First-principles data

crystal; symmetry; case; method; remark; result; experiment
Hf1 O4 Sn1; P2/c; under biaxial strain of -3.6% in the (010) plane; DFT (PBE); -; "strain-induced change in total energy 21.06 meV atom⁻¹; mean in-plane stress (negative in compression) -6.522 GPa"; -
Cd1 Hg5 Te6; C2; -; GLLB-SC; -; calculated band gap 0.76 eV; -
2H-SnS2; -; under biaxial strain of -0.8% in the (0001) plane; PBE+D3(BJ); without LO-TO splitting; highest Γ-point phonon frequency 339 cm-1; unstrained SnS2 (P-3m1): highest zone-centre phonon = 339 cm⁻¹ (single crystal, room-temperature far-infrared reflectivity)
wurtzite CdSe; P63mc; +2% [0001] uniaxial strain, lateral dimensions fixed; bond-order (force field); -; lowest optical phonon frequency at Γ (imaginary shown as negative) 56.70 cm-1; -